compound; space group; system; lab value; functional; remark; result
Cu2V6O15; P-1; -; -; r2SCAN+DMFT at 600 K; -; magnetic ions' share of the states at the poorer edge of the gap by DMFT, taken as 0 if there is no gap or a wide band sets it 0.00 %
strontia (SrO); P6_222; -; SrO (Fm-3m): formation enthalpy -590.4 kJ/mol (298 K); DFT (r2SCAN); -; formation energy -2.76 eV/atom
NbCrSn4; F222; (111) surface; -; DFT (PBEsol); -; surface energy 1.12 J/m2
Ni2MoO6; P-1; -; -; r2SCAN+U; -; volume 14.4 Å³/atom
NaSiBO4; P6_3; -; -; DFT (r2SCAN); -; calculated least direct gap 6.30 eV
LaMnCuGe2; I-4m2; -; -; DFT (r2SCAN); -; volume 18.9 Å³/atom
Cu9Ge; C2; -; -; DFT (r2SCAN); -; formation energy 0.00 eV/atom
6H-silicon carbide; -; (10-11) face; SiC (phase not stated): mean surface energy 2.8 J/m² (ceramic); DFT (r2SCAN); may be polar; surface energy 3.50 J/m2
Mn8B; Fm-3m; -; -; DFT (r2SCAN); -; "largest atomic moment 4.13 μB; magnetisation 0.93 T; size of the spin polarisation at Fermi level 54 %"
ScTiRuO6; P312; transition: Néel; -; HSE06 fit to orders; -; Curie-Weiss temperature by the fit to orders in HSE06 -84 K
GeTeSe; P2_1/c; -; -; r2SCAN+rVV10; -; formation energy -0.15 eV/atom
VB2O4; Cc; -; -; r2SCAN+U; -; formation energy -2.46 eV/atom
CuMnWO5F; Pna2_1; -; -; r2SCAN+U; -; magnetic moment 0.33 μB/atom
Sc4Fe3CuSn4; Pm; -; -; DFT (r2SCAN); -; volume 19.3 Å³/atom
HgSnAs2; R-3m; -; -; r2SCAN+rVV10; -; relative energy of the chalcopyrite form -98 meV per atom
Sc2CrMoN5; P3m1; -; -; DFT (r2SCAN); -; volume 10.1 Å³/atom
silicon pyrophosphate (SiP2O7); R-3; -; -; DFT (r2SCAN); -; formation energy -2.50 eV/atom
SrMnF6; R-3; -; -; r2SCAN+U; -; volume 14.5 Å³/atom
LiCoNi4Ga2; R-3m; double counting: fixed, bands: r2scan, kelvin: 600; -; r2SCAN+DMFT at 600 K with a fixed double counting; -; magnetic ions' share of the states at the poorer edge of the gap by DMFT, taken as 0 if there is no gap or a wide band sets it 0.00 %
CaAuSF; Cmme; -; -; hybrid DFT (HSE06); -; calculated least direct gap 1.49 eV
RhSiSe3Cl; P2_1/m; -; -; r2SCAN+rVV10; -; volume 23.8 Å³/atom
CsFeO2; C2/c; -; -; r2SCAN+U; -; "gain of the lowest order found, collinear or not, over the try's own 0.0 meV per magnetic atom; gain of a non-collinear order with the crystal held 0.0 meV per magnetic atom; gain of a non-collinear order over the lowest collinear one 0.0 meV per magnetic atom; gain of a non-coplanar order over the lowest flat or collinear one 0.0 meV per magnetic atom; lead of the lowest order, collinear or not, over parallel spins 176 meV per magnetic atom; magnetisation with spins free to turn 0.00 T"
TiMnSi4; F222; double counting: fixed, bands: pbesol, kelvin: 600; -; PBEsol+DMFT at 600 K with a fixed double counting; -; magnetic ions' share of the states at the poorer edge of the gap by DMFT, taken as 0 if there is no gap or a wide band sets it 0.00 %
YMoSbO7; P-3; -; -; r2SCAN+rVV10; -; "density 4.62 g/cm³; energy above competing phases 93 meV/atom; cohesive energy 5.67 eV/atom"
scandium(III) telluride (Sc2Te3); C2/m; spin-unpolarized; Sc2Te3 (Fddd): volume 29.41 Å³/atom (298 K, diffraction); r2SCAN+rVV10; -; volume 29.9 Å³/atom
LiCu2O2; Pnma; -; -; r2SCAN+U; -; volume 10.0 Å³/atom
ZnFe2S4; I-42m; -; -; DFT (r2SCAN); -; magnetic moment 0.00 μB/atom
Co2GaF7; P21212; -; -; r2SCAN+U; -; volume 11.4 Å³/atom
MgMnScO4; P4122; -; -; r2SCAN+U; -; volume 11.4 Å³/atom
Lu2NiO4; Pnma; -; -; r2SCAN+U; -; volume 11.7 Å³/atom
Y2Mn4GaGe3; Amm2; -; -; DFT (r2SCAN); -; "largest atomic moment 3.54 μB; magnetisation 0.00 T; size of the spin polarisation at Fermi level 0.00 %; lead of parallel spins over the best other order -68 meV per magnetic atom"
Fe2Ga2Te5; C2; -; -; r2SCAN+rVV10; -; magnetic moment 0.00 μB/atom